DFT results

Within HSE, Ir3Cu (P4/mmm) is found to have a heat of formation of 0.09 eV/atom.
Within r²SCAN, a Fe-on-In substitution (11-fold site) in Ni2In3 (P-3m1) (1 out of 18) is found to have a density of states N(E) averaged over approximately EF ± 0.4 eV of 0.378 states/eV per atom, a degree of spin polarisation around EF of -8.71 % and a largest local magnetic moment (spin contribution) of 3.344 μ_B.
Within vdW-DF2, a Te-on-Se substitution (site 2 of 2) in selenium monosulfide (P212121) (1 out of 16) (remark: doubtful: it includes the strain energy of another functional's geometry) is found to have a ΔE_sub of 0.01 eV.
MoPt2 (100) (Immm) (6.9 Å thin film) was studied in r²SCAN, where its density of states N(E) averaged over approximately EF ± 0.2 eV equals 0.968 states/eV per atom.
Neutral Ni on the Sn site in Sc5Ni2Sn (Fmmm) (cell size N_atoms = 32) was studied in HSE, where its density of states N(E) averaged over approximately EF ± 0.4 eV equals 0.868 states/eV per atom.
Within HSE, a neutral Mn vacancy (12-fold site) in Mn4C (Pm-3m) (cell size N_atoms = 40) is found to have a density of states N(E) averaged over approximately EF ± 0.4 eV of 0.485 states/eV per atom, a degree of spin polarisation around EF of -50.13 %, a total spin moment per cell of 115.8 μ_B and a largest local magnetic moment (spin contribution) of 4.260 μ_B.
A neutral Se vacancy in TlCuSe (P4/nmm) (cell size N_atoms = 24) was studied in B3LYP, where its calculated largest gap near EF equals 1.021 eV and its calculated gap between the highest occupied and lowest unoccupied levels equals 1.021 eV. In experiments on TlCuSe (P4/nmm), the band gap is 0.56 eV (polycrystal, doped, Arrhenius fit of Hall carrier density).
Within HSE, Mg substituting for Ti (site 2 of 4) in Ti7CuAl6 (P2/m) (1 in 14) is found to have a density of states N(E) averaged over approximately EF ± 0.4 eV of 0.594 states/eV per atom.
ordered In0.5Ga0.5P0.5As0.5 (100) (Pmm2) (10.1 Å thin film) was studied in HSE, where its VBM depth below vacuum equals 5.35 eV.
Within HSE, CdHgZn3Se5 (Cm) is found to have an onset energy of strong light absorption (abs. coeff. 10/μm) of 2.646 eV, a R at 589 nm of 25.57 %, a refractive index n (λ = 589 nm) of 3.014, a refractive index n (λ = 193 nm) of 2.752 and an Im(ñ) at 193 nm of 2.381.
V3Mo4 (100) (I4/mmm) (6.1 Å thin film) was studied in HSE, where its work function Φ equals 3.94 eV.
Within PET-OMat-S (machine-learned potential), Mn3Co (Fm-3m) is found to have a shear modulus (VRH average) of 61.45 GPa, an aggregate Young's modulus Y (VRH) of 153.2 GPa, a C11 of 135.2 GPa, a C12 of 83.82 GPa, a C44 of 108.7 GPa and a VRH Poisson's ratio of 0.247.
Co2Pt2NiAl (C2/m) was studied in vdW-DF-cx, where its net magnetization equals 0.65 μ_B/atom.
A Sn-on-Mg substitution in ilmenite-type magnesium titanate (1 out of 8) was studied in N12, where its calculated largest gap near EF equals 2.083 eV and its calculated gap between the highest occupied and lowest unoccupied levels equals 1.309 eV. In the lab, undoped MgTiO3 (R-3) shows a band gap of 3.7 eV (298 K).
A neutral B vacancy in CaLaPt2Ni6B2 (P6/mmm) (36-site supercell, all Δμ = 0 relative to the elemental phases) was studied in SevenNet-l3i5 (machine-learned potential), where its formation enthalpy equals 1.54 eV.
Within r²SCAN0, a Pt-on-Ge substitution (site 2 of 3) in calcium metagermanate wollastonite (P-1) (1 out of 6) is found to have a calculated gap between the highest occupied and lowest unoccupied levels of 2.973 eV, a total spin moment per cell of 2 μ_B and a largest local magnetic moment (spin contribution) of 0.734 μ_B.
Within GGA-PBEsol, Sc3Sb2S (P-3m1) is found to have a density of states N(E) averaged over approximately EF ± 0.2 eV of 0.349 states/eV per atom.
Within GGA-PBEsol, Y2ScNiZn2 (P2/m) is found to have a polycrystalline shear wave velocity of 2.580 km s⁻¹ and a Debye characteristic temperature from elastic data of 318.5 K.
Within SevenNet-l3i5 (machine-learned potential), a neutral S vacancy in ordered Cs2S0.5Se0.5 (R-3m) (24-site supercell, all Δμ = 0 relative to the elemental phases) is found to have a formation enthalpy of 1.79 eV.
Within GGA-PBEsol, Lu2TlF7 (100) (Cmmm) (13.7 Å thin film) is found to have a calculated smallest direct gap of 5.351 eV.
Within r²SCAN+SOC, a neutral C vacancy (site 3 of 3) in HfZr4C5 (C2/m) (30-atom cell, from the pure elements) (remark: doubtful: it includes the strain energy of another functional's geometry) is found to have a formation enthalpy of 1.17 eV.
Within r²SCAN+SOC, Ru4RhAl5 (P4/m) (remark: doubtful: it includes the strain energy of another functional's geometry) is found to have a heat of formation of -0.82 eV/atom.
BaRh4Sn6 (001) (I-42m) (4.8 Å thin film) was studied in HSE12s, where its calculated VBM–CBM gap equals 0.00 eV.
Ru substituting for Ir in IrPt2 (P-3m1) (1 in 9) was studied in LDA (remark: doubtful: it includes the strain energy of another functional's geometry), where its ΔE_sub equals -0.13 eV.
Within r²SCAN, Sr2PdAg3Sb4 (P-4m2) is found to have a density of states N(E) averaged over approximately EF ± 0.4 eV of 0.366 states/eV per atom.
Within r²SCAN, Y3Sc2AlN6 (C2/m) is found to have a reciprocal of the direction-averaged inverse hole effective mass of 0.408 m_0.
Within GGA-PBEsol, a neutral Se vacancy in Rb2FeSe2O6 (R-3m) (cell size N_atoms = 44) (remark: doubtful: the moment doesn't fit the electron count, so bands are partly filled on this k-mesh) is found to have a total spin moment per cell of 15.21 μ_B and a largest local magnetic moment (spin contribution) of 3.660 μ_B.
paramontroseite vanadium dioxide (Pnma) was studied in LDA, where its density of states N(E) averaged over approximately EF ± 0.4 eV equals 0.535 states/eV per atom, its degree of spin polarisation around EF equals 84.22 % and its largest local magnetic moment (spin contribution) equals 1.119 μ_B.
KSnFI2 (P21/m) was studied in r²SCAN+D3(BJ), where its reciprocal of the direction-averaged inverse hole effective mass equals 1.102 m_0.
The (100) surface of Fr5HF4 (I4/m) (9.7 Å film) was studied in r²SCAN+D4+SOC, where its VBM depth below vacuum equals 3.03 eV.
MgBiO3 (R-3) was studied in HSE, where its CBM effective mass equals 0.62 m_0.
Within GGA-PBEsol, Cs2CaI3Cl (Immm) is found to have a CBM effective mass of 0.33 m_0.